DFT results

orthorhombic SrTiO<sub>3</sub> (Amm2), +2% biaxial strain in the (010) plane by MACE-MPA-0 (machine-learned potential) → average volume per atom 12.7 Å³ per atom; vs measured: unstrained SrTiO3 (Pm-3m): volume = 11.91 Å³/atom (diffraction)